Crystal  Symmetry  System  experiment  Theory  Remark  Result
Cu6InBi  Pmm2  +1.5% biaxial strain in the (001) plane  -  PBE  -  maximum distance from Cu to its first-shell neighbors 3.222 Å; perpendicular strain ε⊥ along the (001) normal -2.029 %
TiSiO4  P321  -  -  MACE-MPA-0 (machine-learned potential)  without LO-TO splitting  highest phonon wavenumber at q = 0 (without LO–TO splitting) 1126 1/cm
tetragonal aurous chloride (AuCl)  P4_2/ncm  -  -  vdW-DF-C09  -  atomic volume 23 Å³ per atom
SnGeBi4Te8  -  sheet, +3.6% biaxial strain in its plane  -  HSE06@PBE  -  CBM depth below vacuum 4.6 eV
cubic ordered HgTe0.25Se0.75  P-43m  -  -  r2SCAN  without LO-TO splitting  highest phonon wavenumber at q = 0 (without LO–TO splitting) 158 1/cm
O3-sodium chromium oxide  -  uniaxial [1-100] strain of -3%  -  PBEsol  not the ground state  mean lateral strain ε_lat 0.741 %
monoclinic W2NiFeO8  C2/m  -  -  PBE+U  -  lattice parameter a 9.898 Å; lattice parameter b 8.904 Å; lattice constant c 7.973 Å; lattice angle β of the conventional cell 114.6 °
tetragonal Al2NiRu  P4/mmm  -  -  PBE  without LO-TO splitting  highest phonon wavenumber at q = 0 (without LO–TO splitting) 371 1/cm
wurtzite indium monophosphide  P6_3mc  at p = 0.5 GPa  InP (P63mc): band gap 1.42 eV (nanostructure, 300 K, photoluminescence)  GW (G0W0@PBE)  -  computed smallest direct gap 1.119 eV
hexagonal MoSeTe  P-6m2  -  -  PBE0@PBE  -  computed Eg 1.7 eV
monoclinic CuSbCl4  P2/m  lattice fixed to that of CuSbBr4  -  LDA  -  ⟨dNN⟩ 2.596 Å; mean distance between the chlorine site and the 3 closest atoms 2.661 Å
fcc elemental iron  -  -  density 7.65 g/cm³ (γ, fcc, high-temperature phase)  PBE  not the ground state; doubtful  ρ 8.671 g/cm^3; ⟨dNN⟩ 2.473 Å
trigonal AlGa2Sb3  P3m1  -  -  MACE-MPA-0 (machine-learned potential)  -  atomic volume 30 Å³ per atom
rhombohedral strontium disilicide (SrSi2)  R-3m  -  SrSi2 (SrSi2 type, P4332): bulk modulus 50.3 GPa  MACE-MPA-0 (machine-learned potential)  -  bulk modulus K 64 GPa
rhombohedral VHfO4  R-3m  -  -  r2SCAN  -  total magnetic moment per atom 0.2 μB/atom
monoclinic Ni4PtCo3Si4  Pm  -  -  PBE  doubtful  density of states within about 0.4 eV of the Fermi energy 0.623 states/eV per atom